compound; symmetry; system; method; remark; result; observed
Bi2Sb2Se3Te3; Cm; strained +3.38% in shear between [001] and [010]; PBE+D3(BJ); -; "mean NN distance 2.894 Å; minimum first-shell distance around Bi 2.910 Å; longest center-to-vertex distance in the Bi coordination polyhedron 3.169 Å"; -
CuAl; Pm-3m; -; r2SCAN meta-GGA; -; E_f -0.17 eV atom⁻¹; CuAl (C2/m): formation enthalpy -9.8 kcal/mol (298 K)
Zr3Pb2BaO9; Amm2; -; DFT (PBE); -; harmonic mean of the directional hole effective masses 1.784 m_0; -
Ag2CdSiSe4; Ama2; -; MACE-MPA-0 (machine-learned potential); -; volume per atom 26.6 Å3/atom; -
Pb2SrCl6; I4/mmm; -; HSE06@PBE; -; theoretical energy gap 3.25 eV; -
AlInCu2O4; P-3m1; ε_biax = +1% in the (10-10) plane; PET-OMAD-S+D3(BJ) (machine-learned potential); -; volume per atom 11.6 Å3/atom; -
Al4In4As7Sb; Pm; ε_biax = +1% in the (001) plane; MACE-MPA-0 (machine-learned potential); -; "elastic strain energy 1.061 meV/atom; mean in-plane stress (negative in compression) 0.625 GPa"; -
Pt3Cu; Pmmm; -; SCAN; -; theoretical energy gap 0.00 eV; -
Ba2OI2; Cmmm; -2% axial strain in the [010] direction; HSE06@PBE; -; theoretical energy gap 3.63 eV; -
AlCuCoW; P4mm; -; r2SCAN meta-GGA; -; "mean density of states in a window of roughly ±0.2 eV centred on EF 0.500 states/eV per atom; average vF 4.023 10⁵ m/s"; -
CoMgPCl; I-4m2; -; DFT (PBE); not the ground state; volume per atom 18.1 Å3/atom; -
CsCl-type iron monoaluminide; -; -; DFT-LDA; -; "mean density of states in a window of roughly ±0.2 eV centred on EF 1.093 states/eV per atom; average vF 3.209 10⁵ m/s; DOS spin polarization near EF -64.82 %; largest local magnetic moment (spin contribution) 0.688 μB"; ordered moment 0 μB (for Fe)
Zn2CdMgO4; Pmm2; ε_biax = -3% in the (100) plane; r2SCAN meta-GGA; -; theoretical energy gap 1.31 eV; -
NbBiBa2O6; P4/mmm; -; DFT (PBE); -; volume per atom 16.5 Å3/atom; -
AgNb; Pmma; -; r2SCAN meta-GGA; -; volume per atom 17.3 Å3/atom; -
Ni3Si; Pm-3m; +2% biaxial strain in the (001) plane; r2SCAN meta-GGA; -; volume per atom 10.6 Å3/atom; -
Sr2H2ClBr; P4mm; external pressure of 16 GPa; GLLB-SC; -; theoretical Eg (direct) 5.170 eV; -
Hf2Nb2CrN5; I4/mmm; -2.4% biaxial strain in the (001) plane; DFT (PBE); -; net magnetization 0.25 μB per atom; -
CoZrH2; Cmmm; -; PET-OMat-S (machine-learned potential); without LO-TO splitting; top zone-centre optical mode 1380 cm⁻¹; -
SnS2; -; sheet; DFT (PBE); -; E_f -0.37 eV atom⁻¹; -
GeSSe; -; 2D sheet; DFT (PBE); doubtful; E_vac − E_CBM 5.90 eV; -
Al4P2AsSb; R3m; -; DFT (PBEsol); -; E_f -0.37 eV atom⁻¹; -
CdCl2-type nickel(II) chloride; -; ε_biax = -3% in the (0001) plane; DFT-LDA; without LO-TO splitting; top zone-centre optical mode 285 cm⁻¹; -
Hg3Mg2O5; Imm2; -; SevenNet-l3i5 (machine-learned potential); -; volume per atom 15.9 Å3/atom; -
TiAl3-type Pd3Ta; -; -; optB88-vdW; -; volume per atom 15.5 Å3/atom; volume 15.01 Å³/atom (diffraction)
AgPd2AuGe2; P3m1; -; DFT (PBEsol); -; mean density of states in a window of roughly ±0.2 eV centred on EF 0.438 states/eV per atom; -
TaHfSi2O8; C2/m; ε_biax = -0.75% in the (100) plane; r2SCAN meta-GGA; doubtful; mean density of states in a window of roughly ±0.4 eV centred on EF 0.082 states/eV per atom; -
AlInScN3; P-3m1; -; DFT (PBE); -; Debye temperature from elastic wave velocities 688.5 K; -
D022 Ga3Nb; -; external pressure of 15 GPa; DFT (PBEsol); -; frequency of the lowest Γ-point optical mode (negative values denote imaginary frequencies) 108.4 cm⁻¹; -
InCsCl4; P42/nmc; external pressure of 2 GPa; DFT (PBE); doubtful; harmonic mean of the directional hole effective masses 1.416 m_0; -
Al2AsSb; R3m; -; DFT (PBE); -; volume per atom 26.7 Å3/atom; -
VSnS2Se2; -; 2D sheet; r2SCAN meta-GGA; -; E_vac − EF 5.88 eV; -